First-principles data

At the LDA level, a (010) film of TaW (~12 Å thick ({110} of the parent cubic lattice)) shows a mean density of states in a window of roughly ±0.2 eV centred on E<sub>F</sub> of 0.828 states/eV per atom.
According to PBE+D3(BJ), Ge substituting for Ga in In3GaSe3S (space group P3m1) (1 in 4) has an energy of substitution of 1.33 eV.
According to HSE06@PBE, the (010) surface of Cd2HgSTe2 (space group Imm2) (8.9 Å film) has a calculated bandgap of 1.43 eV.
According to r2SCAN+rVV10, the Cu3Au-type Pt<sub>3</sub>Zn(111) surface (t<sub>film</sub> = 6.7 Å) has a vacuum work function of 5.29 eV.
According to HSE06@PBE, Cd2SSe (space group P3m1) has a calculated bandgap of 1.61 eV.
According to PET-OMAD-S (machine-learned potential), LiGeSiN<sub>3</sub> (space group Cm, no. 8) has a cell volume per atom of 10.4 Å3/atom.
According to SevenNet-0+D3(BJ) (machine-learned potential), ordered Hf<sub>0.75</sub>Ti<sub>0.25</sub>S<sub>2</sub> (space group P2/m, no. 10) has a formation energy of -1.61 eV atom⁻¹.
At the rev-vdW-DF2 level, the (010) surface of Fe3CoPdNi (space group Amm2) (7.3 Å film) shows a mean density of states in a window of roughly ±0.2 eV centred on E<sub>F</sub> of 1.038 states/eV per atom, a degree of spin polarisation around E<sub>F</sub> of -70.21 % and a max. atomic spin moment m<sub>s</sub> of 2.924 μ_B.
According to HSE06, a Pb substitutional on In in a sheet of ordered In<sub>0.5</sub>Ga<sub>0.5</sub>S<sub>0.5</sub>Se<sub>0.5</sub> (substitution level 1/9) has a calculated largest gap near E<sub>F</sub> of 1.438 eV and a max. atomic spin moment m<sub>s</sub> of 0.233 μ_B.
According to PBE, the (100) surface of CuTiGe (space group Cmcm) (3.8 Å film) has a mean density of states in a window of roughly ±0.2 eV centred on E<sub>F</sub> of 0.729 states/eV per atom.
At the PBE level, a (111) film of lutetium dihydride (thickness ~14 Å, Br replacing the outermost H atoms) shows a vacuum work function of 3.71 eV.
According to HSE06@PBE, a neutral Si vacancy (site 4 of 5) in Ge3Si5 (space group P3m1) (32-atom cell) has a calculated largest gap near E<sub>F</sub> of 0.780 eV and a calculated ε(lowest unoccupied) − ε(highest occupied) of 0.780 eV.
At the PBE level, the Ni<sub>2</sub>AlSb(100) surface (space group Pmn2<sub>1</sub>, no. 31) (t<sub>film</sub> = 5.8 Å) shows a vacuum work function of 4.68 eV.
At the PBE level, the titanium(III) nitride(001) surface (t<sub>film</sub> = 6.3 Å) shows a vacuum work function of 2.84 eV. Experimentally, TiN (Fm-3m) has a work function of 4.7 eV.
At the PBEsol level, CaMgMn<sub>3</sub>O<sub>8</sub> (space group Cm, no. 8) (remark: doubtful) shows a directionally averaged hole effective mass (harmonic mean) of 5.236 m₀.
At the r2SCAN+D3(BJ) level, an In substitutional on Zn in ordered Hg<sub>0.5</sub>Zn<sub>0.5</sub>Te (space group P-4m2, no. 115) (x_In = 25%) shows a calculated ε(lowest unoccupied) − ε(highest occupied) of 0.000 eV.
According to PBE, P substituting for Se (site 3 of 3) in a sheet of Hf2SnS3Se3 (1 in 9) has a vacuum work function of 5.91 eV.
At the HSE06@PBE level, a sheet of Hf<sub>2</sub>ZrS<sub>6</sub> (space group R-3, no. 148) (1 layer thick) shows a calculated minimum vertical band gap of 2.769 eV.
At the PBEsol level, magnesium chromite (space group Fd-3m, no. 227) (remark: not the ground state) shows a directionally averaged hole effective mass (harmonic mean) of 3.068 m₀ and a max. atomic spin moment m<sub>s</sub> of 2.835 μ_B. When MgCr2O4 (Fd-3m) is measured, the ordered moment is 2.2 μB (spinel, for Cr).
At the RPBE level, the ordered Si<sub>0.5</sub>Ge<sub>0.5</sub>(010) surface (space group Imm2, no. 44) (H-terminated 6.5 Å slab) shows a calculated bandgap of 0.87 eV. Measurements on Si0.5Ge0.5 (alloy, amorphous) find an optical gap of 1.45 eV (film, hydrogenated a-Si,Ge:H, about 50 at.% Ge, glow discharge, Tauc plot).
At the r2SCAN level, the hafnium(IV) oxide(100) surface (space group P4<sub>2</sub>/nmc, no. 137) (t<sub>film</sub> = 10.8 Å) (remark: doubtful: it includes the strain energy of another functional's geometry) shows a surface energy of 1.27 J/m2.
At the rev-vdW-DF2 level, the LiHg<sub>3</sub>(0001) surface (space group P6<sub>3</sub>/mmc, no. 194) (t<sub>film</sub> = 4.7 Å) shows a mean density of states in a window of roughly ±0.2 eV centred on E<sub>F</sub> of 0.416 states/eV per atom.
At the r2SCAN level, ordered Sn<sub>0.1</sub>Ge<sub>0.1</sub>Si<sub>0.8</sub> (space group P1, no. 1) shows a directionally averaged hole effective mass (harmonic mean) of 0.202 m₀.
At the PBEsol level, the InBP<sub>2</sub>(11-20) surface (space group R3m, no. 160) (t<sub>film</sub> = 3.6 Å) shows a CBM depth below vacuum of 4.24 eV.